Computed values

SnLiRbBr5Cl (space group #1); AM05; calculated band gap: 1.77 eV
BaAu2SnS4 (space group I222), (010) surface, 3.8 Å film; HSE06; calculated band gap: 2.90 eV
SrBa (space group #227), (001) surface, thickness t = 9.6 Å; PBEsol; calculated band gap: 0.00 eV
BiKS2 (space group #164), (10-10) surface, thickness t = 7.0 Å; sX-LDA; calculated band gap: 2.10 eV; vs experimental value: bulk BiKS2 (R-3m): band gap = 1.55 eV (powder, diffuse reflectance)
TiHf2C2 (space group #12), (001) surface, thickness t = 11.7 Å; HSE06; calculated band gap: 0.00 eV
Sr3As2 (space group #71), (010) surface, thickness t = 6.0 Å; PBEsol; calculated band gap: 0.46 eV
HfSc3C2Sb2 (space group #156), (11-20) surface, thickness t = 6.7 Å; HSE06 (remark: doubtful: the gap is so narrow that the bands may be crossed or inverted); calculated band gap: 0.14 eV
Ca2CrNbO6 (space group P21/c), (010) surface, 11.0 Å film; HSE06 (remark: not the ground state); calculated band gap: 3.10 eV